Simulation summary

Compound  Space group  Case  Functional  Remark  Calculated VBM–CBM gap [eV]  observed
purple gold (AuAl₂)  -  +2% biaxial strain in the (111) plane  HSE06  -  0.00  unstrained AuAl2 (Fm-3m): band gap = 0 eV (a metal, no gap)
IrSBr  Pmmn  -  HSE06+D3(BJ)  -  1.14  -
V₈Au  I4/mmm  +1% uniaxial strain along [001]  r2SCAN  -  0.00  -
C8O4Se2  Pnnm  -  HSE06+D3  doubtful: it relaxed to a cell whose proportions differ from the given one's by over 8%  2.22  -
ordered GaTe₀.₅S₀.₅  P3̄m1  P-3m1 order with 0% unlike pairs  r²SCAN+D3(BJ)  -  1.13  -
AuAg  P2₁/m  -  HISS  -  0.00  -
2H-tungsten(IV) telluride  -  -0.75% uniaxial strain along [11-20]  HSE06  -  1.25  WTe2 (1T'): band gap = 0.06 eV (monolayer, film, epitaxial, approximate, spin-orbit gap, STS and ARPES)
CaLaIr₄As₄  P4/mmm  -  vdW-DF-cx  -  0.00  -
Ag₄AlGa₃Te₈  C2  -  HSE06  -  1.35  -
Mg₃Y₂LuN₃O₃  C2/m  on the lattice of Mg3LuSc2N3O3  HISS  -  2.35  -
lithium metatantalate  Pnma  -  r2SCAN  -  3.19  LiTaO3 (R3c): band gap = 4.8 eV (powder, UV-vis diffuse reflectance)
MoTlOCl₄  C2  +3% uniaxial strain along [001], other dimensions held  rev-vdW-DF2  -  0.18  -
RbK4CuAs2  R-3m  -  HSE06  -  1.30  -
Cs₂RbAsF₆  Fm3̄m  +2.4% biaxial strain in the (110) plane, other dimensions held  HSE06  -  5.69  -
CaPb₂Hf₃O₉  Cmmm  at 4.5 GPa  PBEsol  -  3.00  -
Mg₄La₂PtCd  Amm2  -  PBEsol  -  0.00  -